Q: What does DFT-r2SCAN give for scheelite scandium orthovanadate?
A: The volume is 10.4 Å³ per atom.
In experiments on ScVO4 (I41/amd), the volume is 11.79 Å³/atom (296 K, diffraction).

Task: estimate the DFT-HSE06 result for rhombohedral TlAgNa2Cl6 in R3.
Answer: volume 25.8 Å³ per atom

Q: What does DFT-PBEsol give for tetragonal ordered Ge0.9Si0.1 in I-4 (remark: doubtful: the gap is so narrow that the bands may be inverted)?
A: The mean electron mass is 0.11 electron masses.

Task: estimate the DFT (LDA) result for tetragonal RuIr5 in P4/mmm.
Answer: density of states within about 0.2 eV of the Fermi level 0.899 states/eV per atom

Task: estimate the DFT-HSE06 result for tetragonal Ru2Ge3 (P = 3 GPa) (remark: without LO-TO splitting).
Answer: top optical phonon 345 cm⁻¹

Q: What does PET-OMAD-S (machine-learned potential) give for rhombohedral ordered Ge0.25Si0.75 in R3m?
A: The lowest optical phonon at the zone centre (negative if imaginary) is 65.59 cm⁻¹.

Task: estimate the DFT-HSE06 result for triclinic WFeMo8 in P-1 (remark: not the ground state).
Answer: calculated band gap 0.00 eV

Task: estimate the DFT (LDA) result for LiCaZn4Ga2Al2 in C222 (remark: doubtful: the cell and its end members may not have kept one structure).
Answer: energy of mixing from CaZn2GaAl and LiZn2GaAl in the I-4m2 structure 7.091 meV/atom

Task: estimate the PBE0 result for monoclinic MgGe4Se5 in C2/m.
Answer: calculated smallest direct gap 1.329 eV

Task: estimate the DFT-r2SCAN result for monoclinic NaHTe in P21/m.
Answer: hole mass (harmonic mean over directions) 0.698 m_e

Q: What does PET-OMat-S (machine-learned potential) give for monoclinic ordered ZnS0.6Te0.4 in C2 (-1.5% axial strain in the [010] direction)?
A: The energy relative to the unstrained cell is 0.759 meV/atom and the uniaxial stress, positive in tension is -0.691 GPa.

Q: What does r2SCAN+D3(BJ) give for InGaSeTe in P3m1 (-0.5% biaxial strain in the (0001) plane)?
A: The calculated smallest direct gap is 0.599 eV.